According to DFT-r2SCAN, Ca3Hg2P4 (C2/m) (on the lattice of Ca3Zn2P4) has an average DOS within approximately ±0.2 eV of the Fermi level of 0.076 states/eV per atom.

According to PET-OMAD-S (machine-learned potential), intermetallic Ta$_4$Au (I4/m) (-1% biaxial strain in the (110) plane) has a lowest zone-center optical phonon frequency (negative if imaginary) of 94.63 cm⁻¹.

According to MACE-MPA-0 (machine-learned potential), palladium diphosphide (C2/c) (-2.4% uniaxial strain along [001], other dimensions held) has an energy difference ΔE with respect to the unstrained lattice of 11.57 meV/atom and a σ$_{uniaxial}$ (tensile > 0) of -9.358 GPa.

According to DFT-PBEsol, BaHBrCl (Pm) has a G$_H$ of 10.06 GPa, a VRH-averaged elastic modulus E of 27.19 GPa, a max. Γ phonon freq. (computed cell) of 4126 cm⁻¹, a ΔE$_{mix}$ vs. P2/m BaHBr$_2$ and P2/m BaHCl$_2$ of 11.99 meV/atom, a ν$_{VRH}$ of 0.351 and an isotropic aggregate V$_P$ of 3.282 km s⁻¹.

According to PET-OMAD-S (machine-learned potential), Nb$_4$GeC$_2$Sb (P$\bar{6}$m2) has a C44 of 116.0 GPa, a ν$_{VRH}$ of 0.292, an isotropic aggregate V$_P$ of 5.911 km s⁻¹, a polycrystalline transverse sound velocity of 3.205 km s⁻¹ and a θ$_D$ from the mean sound velocity of 433.5 K.

At the DFT-r2SCAN level, Cr3Si-type Nb$_3$Rh shows an average volume per atom of 17.0 Å³/atom. In experiments on it, the volume is 16.73 Å³/atom (diffraction).

According to DFT-r2SCAN, LaEuPo$_2$ (P4/mmm) (remark: without LO-TO splitting) has a highest optical phonon frequency at Γ of 123 cm⁻¹.

According to DFT-HSE06, anticotunnite lithium oxide has a calculated E$_g$ (direct) of 7.522 eV.

According to DFT-PBEsol, In$_6$P$_3$As$_2$Sb (P$\bar{4}$m2) (remark: without LO-TO splitting) has a highest optical phonon frequency at Γ of 306 cm⁻¹.

At the DFT-PBEsol level, intermetallic SrLaAg$_2$Sn$_2$ (P$\bar{3}$m1) shows a C33 of 52.59 GPa, a C44 of 27.24 GPa, a Drude plasma energy ħω_p averaged over directions of 3.083 eV, an unscreened plasma energy in the basal plane of 3.191 eV, a Drude plasma frequency for light polarized along c of 2.855 eV and a direction-averaged ρλ of 24.93 10⁻¹⁶ Ω m².

At the HSE06+BSE level, silica (Pna2$_1$) shows an E$_b$ (lowest direct exciton) of 1.328 eV and a n$_{BSE}$(589 nm) of 1.549. When SiO2 (amorphous, fused silica glass) is measured, the refractive index is 1.458 (at 589 nm). When SiO2 (α-quartz, P3121) is measured, the exciton binding energy is 0.6 eV (single crystal, approximate, absorption edge minus first exciton peak).

At the r2SCAN0 level, monoclinic indium vanadate (C2/m) shows an average volume per atom of 13.5 Å³/atom. Experimentally, InVO4 (Cmcm) has a volume of 13.53 Å³/atom (diffraction).

According to DFT-PBEsol, HfZr$_2$Se$_3$Te$_3$ (Cm) has an average DOS within approximately ±0.2 eV of the Fermi level of 0.219 states/eV per atom.

At the PET-OMAD-S (machine-learned potential) level, magnesium silver antimonide (P6$_3$mc) shows an average volume per atom of 22.1 Å³/atom. Experimentally, MgAgSb (I-4c2) has a volume of 22.27 Å³/atom (diffraction).

According to evGW0@PBEsol, sodium yttrium bismuth telluride (Na$_2$YBiTe$_4$) (P2/m) has a calculated E$_g$ (direct) of 2.234 eV.

At the DFT-r2SCAN level, ordered Sr$_{0.5}$Ca$_{0.5}$Ag (Amm2) shows an average volume per atom of 29.2 Å³/atom.

At the DFT-PBEsol level, vanadium diselenide (Pnma) shows an average volume per atom of 17.2 Å³/atom.

According to MS0, Na$_2$Be$_2$SbAs (P$\bar{6}$m2) (1 + 1 superlattice) has an electron effective mass m* of 0.48 m_e.

According to r2SCAN+SOC, In2Al3As5 (I-4m2) has a calculated E$_g$ (direct) of 1.312 eV.

According to DFT-HSE06, intermetallic LuAu$_2$AgGa$_2$ (P$\bar{3}$m1) has an average DOS within approximately ±0.2 eV of the Fermi level of 0.340 states/eV per atom.

At the DFT-r2SCAN level, GeZr$_3$O$_8$ (I$\bar{4}$2m) shows a lowest zone-center optical phonon frequency (negative if imaginary) of 133.5 cm⁻¹, an orientation-averaged phonon thermal conductivity at 300 K of 4.778 W/m-K, a basal-plane (⊥ c) lattice thermal conductivity at T = 300 K of 4.993 W/m-K and a directionally averaged lattice thermal conductivity at 300 K without isotope scattering of 4.808 W/m-K.

At the DFT-HSE06 level, silver nitrate (R$\bar{3}$c) (remark: without LO-TO splitting) shows a highest optical phonon frequency at Γ of 1405 cm⁻¹.

At the revTPSS level, barium hexafluorotitanate (Fm$\bar{3}$m) shows a heat of formation of -3.62 eV/atom.

At the DFT (LDA) level, NaGaI4 (I-4) (remark: doubtful: it includes the strain energy of another functional's geometry) shows a heat of formation of -1.03 eV/atom.